{"compound": "Nb5Si4", "space_group": "No. 64", "method": "r2SCAN meta-GGA", "volume [Å³ per atom]": 16}
{"compound": "Tl3NbTe4", "space_group": "No. 173", "method": "r2SCAN+rVV10", "volume [Å³ per atom]": 41}
{"compound": "Ti2NH", "space_group": "No. 141", "method": "r2SCAN meta-GGA", "volume [Å³ per atom]": 9}
{"compound": "hexagonal Laves phase FeBe2", "measured": "volume = 8.84 Å³/atom (diffraction)", "method": "DFT (PBE)", "volume [Å³ per atom]": 9}
{"compound": "KPt(PO4)2", "space_group": "C2/m", "method": "r2SCAN meta-GGA", "volume [Å³ per atom]": 14}
{"compound": "TiTaTe4", "space_group": "No. 194", "method": "r2SCAN+rVV10", "volume [Å³ per atom]": 27}
{"compound": "Na3SbS4", "space_group": "R3c", "measured": "Na3SbS4 (P-421c): volume = 23.39 Å³/atom (diffraction)", "method": "r2SCAN meta-GGA", "volume [Å³ per atom]": 24}
{"compound": "VTc2Si", "space_group": "Fm-3m", "method": "r2SCAN meta-GGA", "volume [Å³ per atom]": 13}
{"compound": "Zr3Ir2Si", "space_group": "No. 227", "method": "r2SCAN meta-GGA", "volume [Å³ per atom]": 18}
{"compound": "Sn", "space_group": "No. 64", "measured": "Sn (I41/amd): volume = 27.05 Å³/atom (diffraction)", "method": "r2SCAN meta-GGA", "volume [Å³ per atom]": 38}
{"compound": "YFe4Ge2", "space_group": "No. 136", "system": "no spin", "method": "r2SCAN meta-GGA", "volume [Å³ per atom]": 14}
{"compound": "UB8", "space_group": "R-3m", "method": "DFT (PBE)", "volume [Å³ per atom]": 8}